According to PET-OMat-S (machine-learned potential), Pt$_{7}$Nb$_{6}$ in R$\bar{3}$m, #166 has a volume of 17.0 Å³ per atom.

According to DFT-r2SCAN, dicalcium cuprate in Immm, #71 (at 20 GPa) has a volume of 10.9 Å³ per atom. When Ca2CuO3 (Immm) at ambient pressure is measured, the volume is 12.56 Å³/atom (diffraction).

According to DFT-PBEsol, Zn2Hf7O16 in R-3 has a volume of 11.6 Å³ per atom.

According to DFT-HSE06, LiH$_{3}$N$_{3}$C$_{3}$O$_{3}$Cl in R3m, #160 has a volume of 12.1 Å³ per atom. Experimentally, LiH3N3C3O3Cl (R3m) has a volume of 11.57 Å³/atom (298 K, diffraction).

At the DFT-HSE06 level, W$_{5}$Ti$_{3}$ in Im$\bar{3}$m, #229 shows a volume of 15.8 Å³ per atom.

At the DFT-PBEsol level, WTa$_{3}$C$_{4}$ in Pm$\bar{3}$m, #221 shows a volume of 10.7 Å³ per atom.

According to DFT-HSE06, MoPd4 in I4/mmm has a volume of 14.9 Å³ per atom.

According to PET-MAD-S 1.6 (machine-learned potential), SnAuRhTi in F$\bar{4}$3m, #216 has a volume of 16.9 Å³ per atom.

According to PET-OMat-S (machine-learned potential), Zn$_{2}$CuAu in Pmmn, #59 (-0.8% biaxial strain in the (001) plane) has a volume of 14.5 Å³ per atom. As measured, unstrained Zn2CuAu (Fm-3m) has a volume of 14.26 Å³/atom (diffraction).

At the DFT-HSE06 level, Zn$_{3}$PbTe$_{4}$ in I$\bar{4}$2m, #121 shows a volume of 33.1 Å³ per atom.

At the MACE-MPA-0 (machine-learned potential) level, TiCaAs$_{2}$O$_{8}$ in P$\bar{3}$, #147 (remark: doubtful) shows a volume of 14.1 Å³ per atom.

At the DFT-r2SCAN level, AlVZnO$_{4}$ in Imma, #74 (no spin) shows a volume of 9.8 Å³ per atom.